When GaInAsSb [P3m1] (-0.75% biaxial strain in the (11-20) plane) is calculated with PBE0+SOC, the mean atomic volume is 28.3 Å³ per atom. When Ga2Al5N7 [R3m] is calculated with PET-OMat-S+D3(BJ) (machine-learned potential), the mean atomic volume is 10.7 Å³ per atom. We ran GGA-PBEsol on ZrTi2Ag [P4/mmm] and found that its mean atomic volume is 18.0 Å³ per atom. We ran Stillinger-Weber (force field) on Cd3ZnSTe3 [P3m1] and found that its mean atomic volume is 30.1 Å³ per atom. We ran MS0 on WNi3Ga2 [P4/mmm] and found that its mean atomic volume is 12.1 Å³ per atom. We ran r²SCAN on Ba2ZnO3 [Pnma] and found that its mean atomic volume is 17.1 Å³ per atom. In experiments on Ba2ZnO3 (C2/c), the volume is 17.36 Å³/atom (diffraction). When KIrSe2 [R-3m] is calculated with r²SCAN, the mean atomic volume is 22.9 Å³ per atom. We ran r²SCAN on BeZn3Te3S [Cm] and found that its mean atomic volume is 24.5 Å³ per atom. When Pt8Pd2ZnHg [I4/mmm] is calculated with HSE, the mean atomic volume is 15.3 Å³ per atom. We ran TM on BeCN2 [I-4m2] (+1.5% biaxial strain in the (001) plane) and found that its mean atomic volume is 9.6 Å³ per atom. We ran GGA-PBEsol on Be2CdZn3Te6 [P3m1] and found that its mean atomic volume is 26.9 Å³ per atom. We ran PET-OMat-S (machine-learned potential) on HgGa4Sb4Te [R3m] (-2% uniaxial strain along [11-20]) and found that its mean atomic volume is 30.9 Å³ per atom. We ran HSE on InB3Sb4 [Cm] and found that its mean atomic volume is 21.5 Å³ per atom. We ran SevenNet-l3i5 (machine-learned potential) on BaPbTi3O8 [Cm] and found that its mean atomic volume is 14.8 Å³ per atom. We ran r2SCAN+D3(BJ) on SrTl2O2 [R-3m] and found that its mean atomic volume is 20.7 Å³ per atom. We ran GGA-PBEsol on ScPdCuGe2 [I-4m2] and found that its mean atomic volume is 16.1 Å³ per atom.